Formula	Symmetry	Case	Method	Remark	Result	measured
Zr3Mn2Ga6	Pmmn	(011) surface	r2SCAN	on the Mn side of (011), with the saddle 0.27 eV below the gas	dissociative adsorption barrier of gas-phase NH3 (r2SCAN) 0.00 eV	-
Sr3Ga2As4	C2/c	substitutional C on the As site (C_As)	a hydrogen-like model (on r2SCAN+rVV10's band mass)	a hydrogen-like estimate	depth of the deepest carbon defect level 0.01 eV; carbon acceptor ionization energy 0.01 eV	-
Ta5Te2	I4/mmm	-	rev-vdW-DF2	-	ρ 13.03 g/cm^3; E_hull (compound itself excluded from the hull) 2 meV/atom; total density of states (TDOS) at EF 0.69 per eV per atom	-
V3Se4	C2/m	-	r2SCAN+rVV10	-	maximum magnetic moment on an individual atom 1.97 μB; saturation magnetization 0.00 T; magnitude of the spin polarization at the Fermi level 0.00 %; ferromagnetic stabilization energy relative to the lowest competing magnetic order -60 meV per magnetic atom	-
HfTi3	P63/mmc	(20-21) surface	PBEsol	-	WF 4.07 eV	-
BiGa2S4	P4/nnc	-	HSE06	-	calculated Eg^dir 3.43 eV; calculated fundamental gap including spin–orbit effects 2.42 eV	-
AgAlSnS4	P4_322	-	r2SCAN	-	ρ 4.38 g/cm^3; E_hull (compound itself excluded from the hull) 16 meV/atom; cohesive energy of the solid 3.79 eV/atom	-
delafossite copper gallium oxide	R-3m	-	HSE06	-	average volume per atom 11.0 Å³/atom	volume = 11.32 Å³/atom (diffraction)
Y2ZnS4	Pnma	-	r2SCAN	-	ion-clamped dielectric constant (r²SCAN) 5.43	-
Ir3Al	Imm2	-	r2SCAN	-	compression modulus 310 GPa	-
Hf2Ta2C3	C2/m	C self-interstitial (C_i)	r2SCAN	-	E_bind (single C interstitial) 1.17 eV; relaxation volume of one C interstitial -0.2 Å³; M_tot(host cell + one C atom) − M_tot(host cell) 0.00 μB	-
AuGeTe	Pmn2_1	(010) surface	r2SCAN+rVV10	-	γ_surf 0.20 J/m²	-